Calculated properties

| formula | symmetry | system | method | result | experiment |
|---|---|---|---|---|---|
| CdZnSe2 | P-4m2 | - | AM05 | computed band gap 0.89 eV | CdZnSe2 (alloy, F-43m): band gap 2.1 eV (experimental value quoted from Adachi's 2009 compilation) |
| rhombohedral V3InO6 | R3 | spins antiparallel between neighbouring (10-10) planes | LDA+U | volume 22.2 Å³ per atom | - |